Computed values

| compound | space group | system | method | result | lab value |
|---|---|---|---|---|---|
| beta-gallium(II) telluride | - | - | DFT (LDA) | average volume per atom 29.3 Å³/atom | GaTe (C2/m): volume 29.94 Å³/atom (diffraction) |
| Ta3NbCo8 | No. 160 | +3% biaxial strain in the (0001) plane, other dimensions held | DFT-PBE | theoretical bandgap energy 0.00 eV | - |